## 4H-SiC (101̄0) in No. 186, 5.4 Å film, hydrogen-capped
BLYP results
conduction band minimum below the vacuum level: 1.53 eV

## alpha-PtO₂ in No. 164, free-standing 2D crystal, 2 layers
DFT-r2SCAN results
conduction band minimum below the vacuum level: 5.43 eV

## orthorhombic Li₂TiO₃ (lithium titanium oxide) in No. 71, (010)-oriented surface, 5.9 Å film
PBEsol+U results
conduction band minimum below the vacuum level: 3.42 eV

## InGaAl2P4 in Cm, (010) surface, 6.0 Å film
HSE06@PBE results
conduction band minimum below the vacuum level: 4.69 eV

## cubic BaCl₂ (110), 15.5 Å film
HSEsol results
conduction band minimum below the vacuum level: 1.20 eV

## monoclinic MgSiO₃ (100) in No. 12, 20.7 Å film
DFT (LDA) results
conduction band minimum below the vacuum level: 3.83 eV

## α-CsCl (110) in No. 221, 5.8 Å film
revPBE results
conduction band minimum below the vacuum level: 0.97 eV

## trigonal In₂CO (112̄0) in No. 156, 3.7 Å film
PW91 results
conduction band minimum below the vacuum level: 4.71 eV

## Ag3PS4 in Pmn21, (100) surface, 15.1 Å film
DFT-r2SCAN results
conduction band minimum below the vacuum level: 3.75 eV

## monoclinic Ga₂O₃ (100), 17.9 Å film
revPBE+D3(BJ) results
conduction band minimum below the vacuum level: 4.67 eV
expt.: electron affinity 4 eV (single crystal, (100) face, photoemission spectroscopy)

## hexagonal CaAgAs (calcium silver arsenide) in No. 194, (112̄0)-oriented surface, 8.8 Å film
DFT-PBEsol results
conduction band minimum below the vacuum level: 3.76 eV

## HfSSe, free-standing 2D crystal
revTPSS results
remark: doubtful
conduction band minimum below the vacuum level: 5.05 eV

## HfZrO4 in P21, (001) surface, 5.3 Å film
DFT-PBE results
conduction band minimum below the vacuum level: 1.65 eV

## trigonal ordered Mg₀.₅Cd₀.₅S (112̄0) in No. 156, 8.2 Å film
PW91 results
conduction band minimum below the vacuum level: 3.96 eV

## rhombohedral ordered PbS₀.₅Se₀.₅ (112̄0) in No. 166, 8.5 Å film
revPBE results
conduction band minimum below the vacuum level: 3.28 eV

## rhombohedral In₂O₃ (0001), 7.3 Å film
HSE06@PBE results
conduction band minimum below the vacuum level: 4.85 eV
expt.: In2O3 (Ia-3): electron affinity 4.5 eV

## rhombohedral BiSbSTe₂ in No. 160, free-standing 2D crystal, 1 layer
PBEsol+D3 results
remark: doubtful
conduction band minimum below the vacuum level: 4.92 eV

## Bi₅SbTe₂Se₇, free-standing 2D crystal
DFT-r2SCAN results
conduction band minimum below the vacuum level: 4.89 eV

## rhombohedral InGaSSe in No. 160, free-standing 2D crystal, 3 layers
PBE+D3(BJ) results
remark: doubtful
conduction band minimum below the vacuum level: 4.79 eV

## CsCl-type CsBr (110), 9.0 Å film
LDA+SOC results
conduction band minimum below the vacuum level: 1.67 eV

## B1 MgS (001), 15.5 Å film
DFT-PBE results
conduction band minimum below the vacuum level: 2.70 eV

## Ga2SeS in R3m, sheet, 2 layers
r2SCAN+rVV10 results
remark: doubtful
conduction band minimum below the vacuum level: 3.68 eV

## BiSbTe3, sheet
DFT-PBE results
conduction band minimum below the vacuum level: 4.28 eV

## Na3PSe4 in P-421c, (100) surface, 7.4 Å film
DFT-PBE results
conduction band minimum below the vacuum level: 3.66 eV